Calculated properties

- GaAlNAs (space group P3m1, #156), lattice fixed to that of GaAlNP: LDA density of states within about 0.2 eV of the Fermi energy 0.125 states/eV per atom
- CuAlW<sub>2</sub>O<sub>8</sub> (space group P2, #3): GGA-PBE V/N 10.7 Å³ per atom
- GeSi<sub>2</sub>O<sub>6</sub> (space group C222, #21): PW91 computed band-gap energy 4.70 eV
- MnNi2Zn (space group Pmmm): PBE+rVV10L net magnetization 1.08 Bohr magnetons per atom
- CoNiF<sub>4</sub> (space group Cmmm, #65): GGA-PBE V/N 11.7 Å³ per atom
- ordered Ga<sub>0.875</sub>Al<sub>0.125</sub>Sb (space group P-4m2, #115): PET-OMat-S (machine-learned potential) ΔH<sub>f</sub> -0.14 eV per atom
- AuIn3Sn4 (space group C2/m): MACE-MPA-0 (machine-learned potential) (remark: without LO-TO splitting) ω<sub>max</sub>(Γ) 144 cm⁻¹
- rocksalt HgTe (space group Fm-3m, #225), initial symmetry R-3m: GGA-PBE V/N 28.9 Å³ per atom [measured: HgTe (F-43m): volume 33.70 Å³/atom (diffraction)]